{"formula": "cubic Ag4I3Cl", "sg": "Pm-3m, no. 221", "xc": "GFN1-xTB (tight binding)", "Debye characteristic temperature from elastic data [K]": 168.6}
{"formula": "tetragonal La2ScSnN", "sg": "P4/mmm, no. 123", "xc": "TM", "volume [Å^3/atom]": 23.6}
{"formula": "zinc blende mercury selenide", "case": "-1.5% strain along [111], no Poisson relaxation", "experiment": "unstrained HgSe (F-43m): highest zone-centre phonon 133 cm⁻¹ (90 K, Raman scattering)", "xc": "N12", "remark": "without LO-TO splitting", "ω_max(Γ) [cm-1]": 122}
{"formula": "rhombohedral HfInS2", "sg": "R-3m, no. 166", "xc": "r²SCAN", "in-plane ρλ product [10⁻¹⁶ Ω m²]": 13.63, "ρλ along the c-axis [10⁻¹⁶ Ω m²]": 77.17}
{"formula": "tetragonal silicon disulfide", "sg": "I-42d, no. 122", "case": "uniaxially strained by +0.5% along [100]", "xc": "MN12-SX", "calculated band-gap energy [eV]": 4.17}
{"formula": "SrTiF5", "sg": "C2/c", "case": "at 6 GPa", "xc": "LDA", "largest atomic spin magnetic moment [μ_B]": 0.864}
{"formula": "cubic Pt3Rh", "sg": "Pm-3m, no. 221", "case": "constrained to the Mn3Rh lattice", "xc": "HSE", "calculated band-gap energy [eV]": 0.00}
{"formula": "tetragonal ZrTiSi", "sg": "I4/mmm, no. 139", "case": "-1.2% (001) biaxial strain", "xc": "r²SCAN", "remark": "without LO-TO splitting", "ω_max(Γ) [cm-1]": 351}
{"formula": "rhombohedral LiTi2C", "sg": "R3m, no. 160", "xc": "HSE12", "lowest Γ-point phonon frequency excluding acoustic modes (imaginary reported as negative) [cm-1]": 105.0}
{"formula": "hexagonal Al5C3N", "sg": "P6_3mc, no. 186", "experiment": "volume 11.22 Å³/atom (diffraction)", "xc": "PET-MAD-S 1.6 (machine-learned potential)", "volume [Å^3/atom]": 11.3}
{"formula": "trigonal HfTi3Si2C6", "sg": "P3m1, no. 156", "case": "+0.75% (0001) biaxial strain", "xc": "PET-OMat-S (machine-learned potential)", "strain energy E_s [meV per atom]": 1.325, "average in-plane stress (tensile positive) [GPa]": 2.190}
{"formula": "trigonal RbScSbH", "sg": "P3m1, no. 156", "xc": "GGA-PBEsol", "single-crystal elastic constant C33 [GPa]": 17.84, "single-crystal elastic constant C44 [GPa]": 10.13, "Poisson's ratio (Hill)": 0.340, "polycrystalline longitudinal elastic wave velocity v_l [km s⁻¹]": 2.927, "speed of sound (shear waves, polycrystal) [km s⁻¹]": 1.441, "Debye characteristic temperature from elastic data [K]": 154.7}